Calculated properties

At the vdW-DF-cx level, Y3TaO7 in Cmmm shows a calculated smallest direct gap of 3.368 eV. According to PBEsol, LT-TiPtGe (+1.6% equibiaxial strain in (001), other strain components zero) has a calculated smallest direct gap of 1.714 eV. According to PET-MAD-S 1.6 (machine-learned potential), Ga2SbB3N6 in P3m1 has a volume of 9.3 Å³/atom. At the PET-MAD-S 1.6 (machine-learned potential) level, GaAlPSb in Pmm2 shows a bulk modulus of 63 GPa. According to PBE, Mo3AlC2 in P63/mmc has a calculated band gap of 0.00 eV. According to SevenNet-l3i5 (machine-learned potential), Ti4Si3Ge in P2/m (remark: doubtful) has a volume of 15.0 Å³/atom. At the r²SCAN level, MgBi in P-6m2 (+1% (0001) biaxial strain) (remark: doubtful: it relaxed to a cell whose proportions differ from the given one's by over 8%) shows a lowest optical phonon at the zone centre (negative if imaginary) of 135.8 cm⁻¹. At the r2SCAN+rVV10 level, ZrHf2S4Se2 in P3m1 (-0.5% (0001) biaxial strain) shows a calculated smallest direct gap of 1.487 eV. In experiments on unstrained RbAgF3 (tetragonal distorted perovskite, I4/mcm), the highest zone-centre phonon is 477 cm⁻¹ (powder, 300 K, Raman). At the r²SCAN level, RbAgF3 in Pm-3m (-0.5% uniaxial deformation along [111]) (remark: without LO-TO splitting) shows a highest zone-center phonon frequency of 442 cm-1. According to PET-OMat-S+D3(BJ) (machine-learned potential), Cu4SiCS6 in C2 has a bulk modulus of 62 GPa. Experiment gives CrTe (P63/mmc) a = 3.989, c = 6.223 Å (NiAs type). At the PBE level, NiAs-type CrTe in P63/mmc shows a lattice constant a of 4.131 Å, a lattice constant c of 6.305 Å, a density of 6.402 g/cm³ and a mean distance to the nearest neighbour of 2.859 Å. At the PBE level, BiAlO3 in R3 shows a calculated band gap of 2.43 eV. According to r²SCAN, Ba3VRhO6 in C2/c has a net magnetic moment of 0.18 μB/atom. At the revPBE+D3(BJ) level, PbCdSSe in R3m (at 4 GPa) shows a mean electron effective mass of 0.21 m_e. According to B3LYP, LiAuS2 in Pnnm has a calculated smallest direct gap of 2.661 eV. At the PBEsol level, FeCo5 in Cm (+5.4% shear strain between [001] and [010]) shows a net magnetic moment of 1.70 μB/atom. According to PBE, trigermanium tetranitride (Ge3N4) in P31c (-1% (10-10) biaxial strain) has a calculated smallest direct gap of 2.456 eV. At the PBE level, elemental ruthenium (Ru) in Fm-3m shows a density of states within about 0.2 eV of the Fermi level of 1.113 states/eV per atom and an energy relative to the hcp structure of 120.5 meV/atom. According to r²SCAN, Al3P2As in Imm2 (remark: doubtful) has a mean electron effective mass of 0.32 m_e. At the SevenNet-l3i5 (machine-learned potential) level, FeCo2 in R3m (+3% biaxial strain in the (10-10) plane) shows an energy relative to the unstrained cell of 20.07 meV/atom and a mean in-plane stress, positive in tension of 8.671 GPa. In experiments on unstrained SrTiO3 (Pm-3m), the band gap is 3.2 eV (298 K). At the r2SCAN+D3(BJ) level, strontium titanium trioxide (SrTiO3) in P63/mmc (+3.6% (0001) biaxial strain) shows a calculated band gap of 2.03 eV. According to PBE, MnNbP2 in P-3m1 (at 3 gigapascals) has a change in volume of -1.942 %. According to PBE, B1 carborundum has a density of states within about 0.2 eV of the Fermi level of 0.150 states/eV per atom, an energy relative to the R3m structure of 742.6 meV/atom and a mean Fermi velocity of 4.850 10⁵ m/s. At the PET-MAD-S 1.6 (machine-learned potential) level, CaHgF3 in R3c (remark: without LO-TO splitting) shows a highest zone-center phonon frequency of 416 cm-1.